Relaxed structures from a DFT study of wurtzite CdS (P63mc) with Al on 2.78% of the Cd sites (5.5×10²⁰ cm⁻³); periodic array of neutral dopants, at the undoped r2SCAN+rVV10 lattice

They can include metastable forms, forms that only their symmetry keeps from distorting, and reference structures, such as a clean host or a free molecule. Many lattices were held, and may come from another functional.

A doped cell (1 Al, 35 Cd and 36 S atoms), relaxed in r2SCAN on the undoped crystal's lattice:
72
Lattice="6.2154 10.7654 0 -6.2154 10.7654 0 0 0 13.4722" pbc="T T T"
Cd -2.055 5.971 0.004
Cd 2.055 5.971 0.003
Cd -4.144 9.588 0.003
Cd 4.144 9.59 0.005
Cd -2.088 13.147 0.006
Cd 2.089 13.146 0.002
S -0.001 2.392 2.51
S 0.001 9.569 2.536
S 0.001 16.745 2.528
S -2.047 5.972 2.557
S 2.048 5.971 2.556
S -4.138 9.593 2.556
S 4.14 9.594 2.558
S -2.089 13.141 2.558
S 2.094 13.14 2.556
Cd 2.073 15.548 3.34
Cd -2.072 15.55 3.341
Cd 0.002 19.138 3.34
Cd 0 4.751 3.395
Cd -2.067 8.375 3.363
Cd 2.069 8.374 3.362
Cd -4.171 11.977 3.389
Cd 0.003 11.956 3.362
Cd 4.173 11.977 3.396
S -2.076 8.371 5.91
S 2.075 8.37 5.91
S 0 11.963 5.91
S 2.072 15.55 5.883
S -2.071 15.551 5.883
S 0.001 19.139 5.883
S 0 4.558 5.997
S -4.338 12.073 5.992
S 4.34 12.072 5.996
Al 0.002 2.39 6.741
Cd -2.089 5.966 6.742
Cd 2.086 5.963 6.74
Cd -4.165 9.565 6.74
Cd 0 9.567 6.75
Cd 4.165 9.56 6.74
Cd -2.075 13.181 6.74
Cd 2.076 13.178 6.741
Cd 0.001 16.747 6.738
S 0.003 2.391 9.029
S -2.077 5.977 9.267
S 2.079 5.98 9.266
S -4.146 9.561 9.266
S 0 9.568 9.283
S 4.147 9.563 9.266
S -2.068 13.164 9.265
S 2.069 13.164 9.267
S 0.001 16.746 9.273
Cd 4.14 11.96 10.047
Cd 0.004 4.789 10.052
Cd -2.067 8.37 10.118
Cd 2.069 8.374 10.119
Cd -4.134 11.954 10.052
Cd 0 11.958 10.117
Cd -2.065 15.554 10.123
Cd 2.067 15.553 10.125
Cd 0 19.133 10.122
S 0 4.769 12.586
S -4.157 11.969 12.585
S 4.156 11.968 12.582
S -2.078 8.37 12.653
S 2.079 8.37 12.654
S 0 11.968 12.653
S -2.08 15.545 12.656
S 2.08 15.545 12.657
S 0 19.147 12.655
Cd -0.003 2.391 13.445
Cd 0.001 9.57 13.466
Cd -0.001 16.746 13.46
